First-principles data

Q: What does DFT-PBEsol give for MgLi₂Cl₄ in Cmmm (lattice parameters set to Li₂MgBr₄ values)?
A: The electron effective mass is 0.43 m₀.

Q: What does DFT-PBEsol give for FeGe2 in I4/mcm?
A: The spin polarization near EF is -24.89 % and the largest on-site spin moment is 1.167 μ_B.
In experiments on it, the ordered moment is 1 μB (for Fe, 4.2 K, approximate).

Task: estimate the LDA (VWN) result for Cu₅Rh in C2/m.
Answer: DOS within ~0.2 eV of EF 0.512 states/eV per atom

Task: estimate the SG4 result for IrLi₂KH₆ in P3̄m1.
Answer: bulk elastic modulus 22 GPa

Q: What does DFT-PBEsol give for Zn₂SiTe₄ in I4̄2m?
A: The elastic stiffness coefficient c13 is 28.78 GPa, the elastic stiffness coefficient c33 is 48.12 GPa, the elastic stiffness coefficient c44 is 29.62 GPa, the VRH Poisson's ratio is 0.260, the vL (polycrystal) is 3.278 km/s and the speed of sound (shear waves, polycrystal) is 1.867 km/s.

Task: estimate the DFT-HSE06 result for AuSn in R3̄m (remark: doubtful: it relaxed to a cell whose proportions differ from the given one's by over 8%).
Answer: DOS within ~0.2 eV of EF 0.352 states/eV per atom, mean carrier speed at the Fermi energy 14.75 10⁵ m/s and energy per atom referenced to the P63/mmc structure 70.25 meV/atom

Q: What does PET-OMat-S (machine-learned potential) give for Au₆Hf₄CdMg₃ in Pm?
A: The lowest zone-center optical phonon frequency (negative if imaginary) is 41.49 cm⁻¹.

Task: estimate the GLLB-SC result for Zn₅Cd₃S₄Se₄ in P3m1.
Answer: harmonic average of the effective mass of holes over crystal directions 0.440 m₀

Q: What does r²SCAN-L give for Pt₄Sr₂Si₃ in I4̄m2 (-1% equibiaxial strain in (100))?
A: The DOS within ~0.2 eV of EF is 0.603 states/eV per atom.

Q: What does r²SCAN-L give for NiPdScLi in F4̄3m (lattice parameters set to MgScPdNi values)?
A: The net magnetization is 0.00 μB/atom.

Task: estimate the PET-OMAD-S (machine-learned potential) result for Rh3ReAs4 in Pm (+2% biaxial strain in the (001) plane, other dimensions held).
Answer: energy difference ΔE with respect to the unstrained lattice 14.81 meV/atom and average in-plane stress (tensile positive) 7.367 GPa

Q: What does vdW-DF3-opt2 give for CH₃Cl in Cmc2₁?
A: The cell volume per atom is 11.2 A^3/atom.

Task: estimate the DFT-r2SCAN result for D0a Ni₃Mo.
Answer: cell volume per atom 11.5 A^3/atom
As measured, Ni3Mo (Pmmn) has a volume of 11.90 Å³/atom (diffraction).

Task: estimate the HSEsol result for Sn2CrTe2F2 in P-4m2 (remark: not the ground state).
Answer: largest on-site spin moment 3.853 μ_B

Q: What does HSEsol give for a 2D sheet of InCl₃?
A: The CBM depth below vacuum is 3.88 eV.

Task: estimate the PET-OMAD-S (machine-learned potential) result for Sn₂Pb₂MgSe₅ in R3m.
Answer: cell volume per atom 26.0 A^3/atom

Q: What does AM05 give for PbPd₇P₂ in I4/mmm (remark: doubtful)?
A: The DOS within ~0.2 eV of EF is 0.428 states/eV per atom.

Task: estimate the revPBE0 result for octafluoronaphthalene (C₁₀F₈).
Answer: calculated direct band gap 4.753 eV

Task: estimate the DFT-HSE06 result for CsHI₂ in I4/mcm (-1.5% strain along [100], no Poisson relaxation).
Answer: electron effective mass 0.66 m₀

Q: What does rev-vdW-DF2 give for Hf2VS6 in R-3 (at 2 GPa)?
A: The spin polarization near EF is 93.45 % and the largest on-site spin moment is 1.017 μ_B.

Task: estimate the DFT (LDA) result for CsCl-type CaTe.
Answer: cell volume per atom 27.7 A^3/atom
Experimentally, CaTe (Fm-3m) has a volume of 31.93 Å³/atom (diffraction).

Task: estimate the r²SCAN+rVV10 result for Y₂AsPO₆ in R3m (lattice parameters set to Sc₂AsPO₆ values).
Answer: calculated direct band gap 4.099 eV

Q: What does DFT-PBEsol give for TiCo2 in Cmmm?
A: The calculated density is 7.944 g/cm^3, the mean distance to the closest neighbouring atom is 2.460 Å, the a-axis length is 3.579 Å, the cell parameter along the b axis is 11.13 Å, the cell length c is 3.478 Å and the ⟨dNN⟩ (Co site, 12-fold coordination) is 2.528 Å.

Task: estimate the DFT (LDA) result for C₇H₈S in P2₁ (at 2 GPa).
Answer: harmonic average of the effective mass of holes over crystal directions 6.492 m₀